Computed values

We ran PET-MAD-S 1.6 (machine-learned potential) on MgHgS2 [P-4m2] (-3.6% biaxial strain in the (001) plane, other dimensions held) and found that its energy relative to the unstrained cell is 26.04 meV/atom and its mean in-plane stress, positive in tension is -5.139 GPa. When orthorhombic K2BaSi4 [Ima2, #46] (uniaxial strain ∥ [010]: +2.4%) is calculated with DFT-PBE, the volume is 31.1 Å³ per atom. Experimentally, unstrained NaMnAs (tetragonal Cu2Sb-type, P4/nmm) has an ordered moment of 4 μB (powder, for Mn, neutron diffraction). When tetragonal NaMnAs [P4/nmm, #129] (+2.4% equibiaxial strain in (110)) is calculated with TASK, the largest spin moment on one atom is 4.046 μB. When trigonal CdZn3S4 [P3m1, #156] is calculated with PET-OMAD-S (machine-learned potential), the volume is 20.5 Å³ per atom. When rhombohedral TaNbCN [R3m, #160] is calculated with MACE-MPA-0 (machine-learned potential), the energy of formation is -0.82 eV per atom. We ran PBE0 on monoclinic GaAlAsSb [Pm, #6] and found that its calculated band gap is 1.35 eV. We ran DFT-PBE on tetragonal In3Ga2As5 [I-4m2, #119] (-1.5% equibiaxial strain in (100)) and found that its lattice constant c is 29.68 Å, its density is 5.344 g/cm³, its mean distance to the nearest neighbour is 2.570 Å, its shortest distance from Ga to its first shell of neighbours is 2.501 Å, its longest distance from Ga to its first shell of neighbours is 2.530 Å and its strain normal to the (100) plane is 0.991 %. When monoclinic Pt2Pd2GeSi3 [Pm, #6] (uniaxial strain ∥ [001]: +1.5%) is calculated with PET-MAD-S 1.6 (machine-learned potential), the volume is 15.3 Å³ per atom. We ran vdW-DF2 on a sheet of ZrSSe and found that its calculated smallest direct gap is 0.844 eV. When orthorhombic Eu3Pd4Ge2Si2 [Immm, #71] is calculated with PBE+U, the calculated gap between filled and empty bands at the mesh's k-points, which can be wider than the band gap (0 if under 0.1 eV) is 0.00 eV. We ran DFT-PBE on cubic MnIn2O4 [Fd-3m, #227] (+1.5% equibiaxial strain in (001)) and found that its volume is 13.7 Å³ per atom. When rhombohedral HfZrNi2Sn2 [R3m, #160] is calculated with DFT-PBE, the calculated smallest direct gap is 0.925 eV. We ran DFT-PBE on 2H-ScCuO2 [P63/mmc] (-1.6% biaxial strain in the (0001) plane) and found that its energy relative to the unstrained cell is 5.085 meV/atom and its mean in-plane stress, positive in tension is -3.692 GPa. Experimentally, CaAl2Si2 (P-3m1) has a volume of 21.11 Å³/atom (diffraction). When trigonal CaAl2Si2 [P-3m1, #164] is calculated with DFT-PBE, the volume is 21.2 Å³ per atom. When rhombohedral InGaN2 [R3m, #160] (+1.5% equibiaxial strain in (0001)) is calculated with DFT-PBEsol, the strain normal to the (0001) plane is -0.806 %. We ran PBEsol+D3(BJ) on a freestanding sheet of Bi2InSbS6 (remark: doubtful) and found that its electron affinity is 5.20 eV. When trigonal GaScN2 [P3m1, #156] is calculated with PET-OMAD-S (machine-learned potential), the volume is 12.8 Å³ per atom. When hexagonal GaB5N3As3 [P-6m2, #187] (lattice fixed to that of GaB5N3P3) is calculated with rev-vdW-DF2, the mean distance to the nearest neighbour is 1.783 Å and the mean distance from the As site to its 3 nearest neighbours is 1.815 Å. When Hf4SnGeSi2O16 [P-4m2] is calculated with HSE06@PBE, the calculated band gap is 5.59 eV. We ran DFT-PBE on orthorhombic Sn5Ge [F222, #22] and found that its density of states within about 0.2 eV of the Fermi level is 0.431 states/eV per atom. When rhombohedral Cd2AsI [R3m, #160] is calculated with DFT-r2SCAN, the calculated smallest direct gap is 0.167 eV. When ScAlN2 [P-3m1] (+1.5% biaxial strain in the (0001) plane) is calculated with DFT-PBEsol, the volume is 10.0 Å³ per atom. We ran r2SCAN+D3(BJ) on hexagonal TaPI [P-6m2, #187] (P-6m2-type order, 5% pairs of dissimilar atoms) and found that its energy of formation is -0.27 eV per atom. When Ba8As4OH2 [I4/mmm] (+1% uniaxial strain along [001]) is calculated with DFT-PBE, the calculated smallest direct gap is 0.772 eV. When 211 MAX phase Ti2AlC is calculated with DFT-r2SCAN, the energy of formation is -0.82 eV per atom. When monoclinic Zr2Ti2Si3Ge [Pm, #6] (+2.4% equibiaxial strain in (100)) is calculated with PW91, the density of states within about 0.2 eV of the Fermi level is 0.396 states/eV per atom. When rhombohedral SrCu2Ga [R-3m, #166] (uniaxial strain ∥ [0001]: +0.5%) is calculated with DFT-PBEsol, the calculated band gap is 0.00 eV. We ran GLLB-SC on orthorhombic Sb2Se3 [Pnma, #62] and found that its hole mass (harmonic mean over directions) is 0.482 m_e. When orthorhombic KTeSeO6 [Imma, #74] is calculated with DFT-r2SCAN (remark: doubtful: it includes the strain energy of another functional's geometry), the energy of formation is -1.05 eV per atom. When rhombohedral YAlN2 [R-3m, #166] is calculated with DFT-PBE (remark: without LO-TO splitting), the top optical phonon is 609 cm⁻¹. When Y3Sc2AlN6 [P3m1] (-2.4% uniaxial strain along [11-20]) is calculated with PET-OMat-S (machine-learned potential), the volume is 12.5 Å³ per atom. When tetragonal Cs2NiO2 [I4/mmm, #139] is calculated with DFT-PBE, the net moment is 0.40 μB per atom.